First-principles data

Calculations on SrLa2Sc2O7 (I4/mmm) with DFT-r2SCAN yield a V/N of 14.2 A^3/atom. Calculations on InTiO3 (P-31m) with DFT-HSE06 yield a V/N of 15.5 A^3/atom. Calculations on HfTi2O2 (Cmmm) with DFT-r2SCAN yield a V/N of 12.1 A^3/atom. Experimentally, CdSe (P63mc) has a volume of 28.05 Å³/atom (diffraction). With r2SCAN+rVV10, we obtain for zinc-blende cadmium(II) selenide a V/N of 28.4 A^3/atom. When KMnO4 (Pnma) is measured, the volume is 16.20 Å³/atom (diffraction). Calculations on potassium manganate(VII) (P-4) with DFT-PBE yield a V/N of 17.9 A^3/atom. Experiment gives CuFeSe2 (P-42c) a volume of 21.12 Å³/atom (diffraction). Calculations on copper iron diselenide (Pna2_1) with DFT-r2SCAN yield a V/N of 21.1 A^3/atom. Calculations on AgBeSiP5 (I-4) with HSEsol yield a V/N of 17.4 A^3/atom. Calculations on LiCaRu2P2 (P4mm) with DFT-r2SCAN yield a V/N of 17.0 A^3/atom.